Simulation summary

Calculations on rhombohedral CSi<sub>3</sub> (R3m) (under biaxial strain of +2.4% in the (0001) plane) with MEAM (force field) yield an energy relative to the unstrained cell of 12.80 meV/atom and a mean in-plane stress, positive in tension of 5.416 GPa.
With DFT (r2SCAN), we obtain for cubic Sc<sub>3</sub>NbN<sub>4</sub> (Pm-3m) (constrained to the HfSc<sub>3</sub>N<sub>4</sub> lattice) a density of states within about 0.2 eV of the Fermi level of 0.204 states/eV per atom.
With RPBE, we obtain for orthorhombic SrNbO<sub>3</sub> (Cmcm) (under 5 GPa pressure) (remark: doubtful: it includes the strain energy of another functional's geometry) an enthalpy relative to the Pm-3m structure of 139.1 meV/atom.
With vdW-DF-C09, we obtain for MgSnS3 (R3m) an energy of formation of -0.87 eV per atom.
With HSEsol, we obtain for tetragonal Zn<sub>5</sub>S<sub>4</sub>Se (I-4m2) ((001)-plane biaxial strain: +2.4%, cell clamped out of plane) a calculated smallest direct gap of 2.745 eV.
Calculations on tetragonal MnFePt<sub>3</sub>Ni<sub>3</sub> (P-4m2) with SevenNet-l3i5 (machine-learned potential) (remark: without LO-TO splitting) yield a top optical phonon of 269 cm⁻¹.
With PBE+U, we obtain for MgAgVO4 (Pnma) a volume of 12.5 Å³ per atom.
Calculations on trigonal MgHgZn<sub>2</sub>O<sub>4</sub> (P3m1) with DFT (r2SCAN) (remark: doubtful: so small a gap may close between the k-points) yield a calculated band gap of 0.05 eV.
Experiment gives Cu3SbS4 (I-42m) at ambient pressure a volume of 19.55 Å³/atom (diffraction). With PBE+D3(BJ), we obtain for Cu3SbS4 (R3m) (at 1.5 GPa) a volume of 19.1 Å³ per atom.
Calculations on cubic Li<sub>3</sub>Pb (Fm-3m) with DFT (r2SCAN) yield a lowest optical phonon at the zone centre (negative if imaginary) of 193.9 cm⁻¹.
Calculations on orthorhombic FeSn<sub>2</sub> (iron distannide) (Fmmm) with WC yield a calculated band gap of 0.00 eV.
With PBE+D3(BJ), we obtain for rhombohedral Na<sub>2</sub>ClBr (R-3m) (under biaxial strain of +2% in the (10-10) plane) a volume of 24.4 Å³ per atom.